DFT results

Zn₄Se₂STe (Pm, #6) (-0.75% biaxial strain in the (010) plane) was studied in DFT-PBEsol, where its electron effective mass equals 0.11 electron masses. phenacite-type germanium(IV) nitride (+2% biaxial strain in the (0001) plane) was studied in DFT-PBE, where its strain normal to the (0001) plane equals -0.780 %. Measurements on GaN (P63mc) find a volume of 11.52 Å³/atom (diffraction). Within GFN1-xTB (tight binding), gallium(III) nitride is found to have a volume of 13 Å³ per atom. Within r2SCAN+rVV10, an isolated sheet of GeSc₂Se₄ (+0.75% biaxial strain in its plane) is found to have a calculated smallest direct gap of 0.771 eV. Ta₂ScLuO₈ (P2, #3) (+0.75% uniaxial strain along [001]) was studied in SevenNet-0 (machine-learned potential), where its energy relative to the unstrained cell equals 0.413 meV/atom and its uniaxial stress, positive in tension equals 1.441 GPa. In experiments on unstrained BN (hexagonal, P63/mmc), the band gap is 6.0 eV. Within DFT (LDA), boron nitride (Fmm2, #42) (-1.5% biaxial strain in the (010) plane) is found to have a calculated band gap of 3.4 eV. Within r2SCAN+D3(BJ), NbSnS₄ (P3m1, #156) is found to have a density of states within about 0.2 eV of the Fermi level of 0.375 states/eV per atom. As measured, unstrained Au2Mn (C11b, I4/mmm) has a = 3.359, c = 8.746 Å. Au₂Mn (I4/mmm, #139) (-3% biaxial strain in the (001) plane) was studied in DFT-PBEsol (remark: doubtful), where its lattice constant c equals 9.086 Å and its longest distance from Mn to its first shell of neighbours equals 3.108 Å. MnMgSe2 (R3m) was studied in DFT-PBE (remark: not the ground state), where its formation energy equals -0.8 eV per atom. Within DFT-PBE, NiPt₂Ge₂ (Amm2, #38) is found to have a lattice constant a of 7.502 Å, a lattice constant b of 3.472 Å, a lattice constant c of 11.95 Å, a density of 12.68 g/cm³, a mean distance to the nearest neighbour of 2.503 Å and a shortest distance from Ge to its first shell of neighbours of 2.455 Å. Within DFT-r2SCAN, Cu₂Ni (I4/mmm, #139) (remark: without LO-TO splitting) is found to have a highest zone-center phonon of 257 cm⁻¹. Within PET-OMat-S (machine-learned potential), MoHfO₅ (C2/m, #12) (remark: without LO-TO splitting) is found to have a highest zone-center phonon of 908 cm⁻¹. Within DFT-r2SCAN, KRbH₄N₂ (Pm, #6) (+1.5% uniaxial strain along [100]) is found to have an energy relative to the unstrained cell of 0.151 meV/atom and a uniaxial stress, positive in tension of 0.399 GPa. Within DFT-PBE, V₃ZrO₈ (C2/m, #12) is found to have a density of states within about 0.4 eV of the Fermi level of 0.520 states/eV per atom, a spin polarisation near the Fermi level of 92.25 % and a largest spin moment on one atom of 0.935 μB. Sn₃HfS₇Se (P3m1, #156) was studied in SevenNet-0+D3(BJ) (machine-learned potential) (remark: without LO-TO splitting), where its highest zone-center phonon equals 332 cm⁻¹. PdCu3As2 (P-4m2) was studied in SCAN, where its density of states within about 0.2 eV of the Fermi level equals 0.328 states/eV per atom.